First-principles data

crystal  space group  system  functional  remark  electron affinity [eV]  experiment
zinc-blende BP (110)  -  thickness t = 8.0 Å  HSE06@PBE  -  4.7  -
wurtzite InN (10-10)  -  thickness t = 12.4 Å  optB88-vdW  -  5.0  InN (P63mc): electron affinity = 5.8 eV (approximate)
Hf$_3$S$_5$Se  -  2D sheet  DFT (PBEsol)  -  5.2  -
GaInSSe  P3m1  2D sheet, 4 layers thick  PBE+D3(BJ)  doubtful  4.8  -
In6Te2Se3S  Cm  sheet, 1 layer  PBE+D3(BJ)  -  4.2  -
Hg$_2$SeTe (11-20)  R3m  thickness t = 9.0 Å  DFT (PBE)  -  4.4  -
PbSnSeTe  R3m  (11-20) surface, 8.8 Å film  DFT (PBEsol)  -  3.9  -
CdP2SnS6  R-3  sheet, 2 layers  DFT-LDA  -  4.2  -
4H-ZnS  P63mc  (11-20) surface, 3.8 Å film  DFT-LDA  -  3.2  ZnS (cubic, F-43m): electron affinity = 3.9 eV (298 K)
Bi$_2$Sb$_2$SeTe$_5$  -  2D sheet  PW91  doubtful  4.3  -
chalcopyrite CuInSe$_2$ (110)  -  thickness t = 6.1 Å  r2SCAN meta-GGA  -  4.4  CuInSe2 (I-42d): electron affinity = 4.58 eV
BiSb3Te6  Cm  sheet, 3 layers  PBEsol+D3(BJ)  -  4.4  -
In3GaTe2SeS  -  two-dimensional crystal  r2SCAN meta-GGA  -  4.2  -
TeO2  -  (001) film, about 9 Å thick, with Se for the outermost Te  DFT (PBEsol)  -  3.8  -
zinc-blende AlN (110)  -  thickness t = 6.2 Å  DFT (PBEsol)  -  3.3  AlN (P63mc): electron affinity = 1.9 eV
α-GeSe  -  2D sheet, 1L  RPBE  -  3.5  GeSe (Pnma): electron affinity = 4.27 eV (ionisation energy less the band gap)